Calculated properties

1. K<sub>4</sub>Na<sub>2</sub>AsSb (P-6m2): r²SCAN volume 34.9 Å³ per atom
2. SrRu<sub>2</sub>GeP (I4mm): HISS+SOC volume 18.1 Å³ per atom
3. Ca4SeTe3 (Cmmm): r²SCAN volume 30.9 Å³ per atom
4. half-Heusler TiPtGe, +1.5% (110) biaxial strain: TPSS volume 17.9 Å³ per atom
5. SnSi<sub>6</sub>C (Pm), -2.25% (100) biaxial strain: HISS volume 17.6 Å³ per atom
6. ε-Ti<sub>2</sub>N: GFN1-xTB (tight binding) volume 12.3 Å³ per atom; vs measured: volume = 12.37 Å³/atom (diffraction)
7. NaZnCl<sub>3</sub> (R-3): r²SCAN volume 22.0 Å³ per atom
8. Ta2MoCN2 (Ama2, orthorhombic): SevenNet-l3i5 (machine-learned potential) volume 11.5 Å³ per atom
9. SnPS<sub>3</sub> (R-3), uniaxial strain ε = -3% along [11-20]: rVV10 volume 24.6 Å³ per atom; vs measured: unstrained SnPS3 (P21/c): volume = 22.66 Å³/atom (diffraction)
10. chalcopyrite ZnGeN<sub>2</sub>, +1% (001) biaxial strain: r²SCAN volume 11.5 Å³ per atom; vs measured: unstrained ZnGeN2 (Pna21): volume = 11.40 Å³/atom (diffraction)
11. CGe<sub>2</sub>Si<sub>5</sub> (I-42m): HISS volume 17.4 Å³ per atom
12. ordered In<sub>2</sub>Se<sub>2.5</sub>S<sub>0.5</sub> (Cm), uniaxial strain ε = -1.2% along [010]: DFT-LDA volume 23.9 Å³ per atom
13. BaNiSn<sub>3</sub> (I4mm), -1% (001) biaxial strain: r2SCAN+SOC volume 25.3 Å³ per atom
14. RbLi2InBr5Cl (P1), under 1 GPa pressure: WC volume 28.9 Å³ per atom
15. ZrV2C2 (R-3m): vdW-DF3-opt1 volume 11.6 Å³ per atom
16. HfIrRh2 (P4/mmm): vdW-DF3-opt2 volume 15.1 Å³ per atom
17. N<sub>2</sub>S<sub>3</sub>O<sub>2</sub> (C2/c): rVV10 volume 16.9 Å³ per atom
18. B1 HfC: r²SCAN volume 12.4 Å³ per atom
19. YScAg<sub>4</sub> (C2/m), +1% (010) biaxial strain: r2SCAN+SOC volume 20.0 Å³ per atom
20. Zn5SeTe4 (R3m): r²SCAN volume 27.4 Å³ per atom
21. La2Zn2Al4SiGe (Amm2): optB88-vdW volume 19.9 Å³ per atom
22. SnB (R3m): r2SCAN+SOC volume 16.9 Å³ per atom
23. ordered RhCd<sub>0.5</sub>Hg<sub>1.5</sub> (Cmmm), uniaxial strain ε = +3% along [010]: HSE volume 18.1 Å³ per atom
24. Zn<sub>6</sub>PbS<sub>6</sub>Se (R3m): GGA-PBEsol volume 21.3 Å³ per atom
25. Ga<sub>2</sub>AlAs<sub>3</sub> (I-4m2), +2% (001) biaxial strain: r²SCAN volume 23.3 Å³ per atom
26. CaAu2InS4 (I-42m): HSEsol volume 21.1 Å³ per atom
27. ScTiAl<sub>6</sub> (P-6m2): GGA-PBEsol volume 16.2 Å³ per atom
28. SO<sub>2</sub>Cl<sub>2</sub> (Fdd2), P = 4 GPa: HSE06+D3 (remark: doubtful: it relaxed to a cell whose proportions differ from the given one's by over 8%) volume 17.7 Å³ per atom
29. NaTlS (P3m1): DFT-LDA volume 24.7 Å³ per atom
30. BaMgPdZn (Cm): MACE-MPA-0 (machine-learned potential) volume 27.4 Å³ per atom
31. Ag<sub>2</sub>SnSe<sub>2</sub>Te (Cmc2<sub>1</sub>): GGA-PBEsol volume 28.7 Å³ per atom
32. SrCaGe2Se4 (P2/m), -2.4% biaxial strain in the (001) plane: GGA-PBEsol volume 24.1 Å³ per atom